Calculated properties

Calculations on Sc3AlO (No. 194) with r2SCAN+rVV10 yield a V/N of 17.0 Å³ per atom. Calculations on TaRu2In (P4/mmm) with DFT (PBEsol) yield a V/N of 15.8 Å³ per atom. With DFT (r2SCAN), we obtain for Cs2Na3LiF6 (No. 5) a V/N of 16.3 Å³ per atom. With r2SCAN+D3(BJ), we obtain for Sb2S2Te (R-3m) (-0.75% biaxial strain in the (0001) plane) a V/N of 26.6 Å³ per atom. Calculations on ordered PbSe0.25Te0.75 (No. 123) with DFT (PBEsol) yield a V/N of 32.3 Å³ per atom. With r2SCAN+SOC, we obtain for TaW2B6 (R-3m) (-1.5% uniaxial strain along [11-20]) a V/N of 8.8 Å³ per atom. With hybrid DFT (HSE06), we obtain for IrSnTe4 (C2/m) (+1.5% uniaxial strain along [001]) a V/N of 28.1 Å³ per atom. Calculations on MgPbBr4 (No. 10) with SevenNet-l3i5+D3(BJ) (machine-learned potential) yield a V/N of 30.8 Å³ per atom. Calculations on SrBaAgBi (No. 216) with DFT (r2SCAN) yield a V/N of 34.9 Å³ per atom. Calculations on calcium monotelluride (No. 194) with PET-OMat-S (machine-learned potential) yield a V/N of 33.2 Å³ per atom. In the lab, CaTe (Fm-3m) shows a volume of 31.93 Å³/atom (diffraction). With DFT (r2SCAN), we obtain for Y2SiS (No. 12) a V/N of 23.2 Å³ per atom. Calculations on Sc2Co3Ga (No. 166) with DFT-LDA yield a V/N of 13.2 Å³ per atom.